Hf4Se7S (space group Cm, no. 8) was studied in BEEF-vdW, where its calculated E_gap equals 0.6 eV.

3R-AgInO2 was studied in DFT (r2SCAN), where its calculated E_gap equals 0.7 eV. Measurements on AgInO2 (R-3m) find a band gap of 2.0 eV.

ScNbO4 (space group C2/m, no. 12) was studied in MVS, where its calculated E_gap equals 4.0 eV. In the lab, ScNbO4 (P2/c) shows an optical gap of 4.8 eV (from a fit with excitons, not a Tauc plot, at room temperature, by diffuse reflectance, on a powder).

Within LDA (VWN), RhGe2 (space group Fm-3m, no. 225) is found to have a calculated E_gap of 0.0 eV.

BaMgZn2 (space group Fm-3m, no. 225) was studied in HSE12s, where its calculated E_gap equals 0.0 eV.

β-Bi2Ti4O11 (-1% biaxial strain in the (001) plane) was studied in DFT (r2SCAN), where its calculated E_gap equals 2.5 eV. Experiment gives unstrained Bi2Ti4O11 (monoclinic, C2/c) an optical gap of 3.24 eV (powder, UV-Vis diffuse reflectance).

TaNbMo8 (space group Cmmm, no. 65) (-1% biaxial strain in the (001) plane) was studied in DFT (PBEsol), where its calculated E_gap equals 0.0 eV.

Na8Se3S (space group Pm-3m, no. 221) was studied in mBJ, where its calculated E_gap equals 4.3 eV.

Within DFT (LDA), Sr3CaCu2 (space group P4/mmm, no. 123) is found to have a calculated E_gap of 0.0 eV.

Within TASK, Ta8AlGaGe2 (space group P422, no. 89) (+2.4% biaxial strain in the (001) plane, other dimensions held) is found to have a calculated E_gap of 0.0 eV.

Zr2ReRh (space group P4/mmm, no. 123) was studied in AM05, where its calculated E_gap equals 0.0 eV.

Within hybrid DFT (HSE06), Ge4SnSi2C (space group Pm, no. 6) is found to have a calculated E_gap of 0.0 eV.

Within PBEsol+DMFT, Ta3Mo3Sb2 (space group R32, no. 155) is found to have a calculated E_gap of 0.0 eV.

Within hybrid DFT (HSE06), Co2C (space group Pnnm, no. 58) (-0.75% biaxial strain in the (001) plane) is found to have a calculated E_gap of 0.0 eV.

Within DFT (r2SCAN), cubic WO3 (+1.2% biaxial strain in the (111) plane) is found to have a calculated E_gap of 0.9 eV. As measured, WO3 (P21/c) has a band gap of 2.8 eV (n-type).

Within DFT (PBEsol), Mo3Ag (space group Pm-3n) is found to have a calculated E_gap of 0.0 eV.

Cu2HgGeSe2Te2 (space group Fmm2, no. 42) (+1.6% biaxial strain in the (010) plane) was studied in DFT (LDA), where its calculated E_gap equals 0.0 eV.

Within B3LYP, Sc2AsPSe8 (space group P1, no. 1) (remark: doubtful) is found to have a calculated E_gap of 1.2 eV.

CN2OS2 (space group P2_12_12_1, no. 19) (at 2 GPa) was studied in HSE06+D3(BJ), where its calculated E_gap equals 3.2 eV.

Within hybrid DFT (HSE06), Mg2TeSe (space group P4/mmm, no. 123) (1 + 1 superlattice) is found to have a calculated E_gap of 1.4 eV.

Within LAK, Ag2Au2SnPbO4 (space group C2, no. 5) (+0.5% biaxial strain in the (001) plane) is found to have a calculated E_gap of 1.2 eV.

AuO2F6 (space group P-1, no. 2) (at 1 GPa) was studied in r2SCAN+D3(BJ), where its calculated E_gap equals 0.7 eV.

Within DFT (LDA), Be2Ti (space group P6/mmm) is found to have a calculated E_gap of 0.0 eV. When Be2Ti (Fd-3m) is measured, the band gap is 0 eV (a metal, no gap).

Within WC, Ba2ZrSnO6 (space group Fm-3m) (at 1.5 GPa) is found to have a calculated E_gap of 4.1 eV. As measured, BaZr0.5Sn0.5O3 (alloy, Pm-3m) at ambient pressure has a band gap of 4.2 eV (UV-vis diffuse reflectance at room temperature).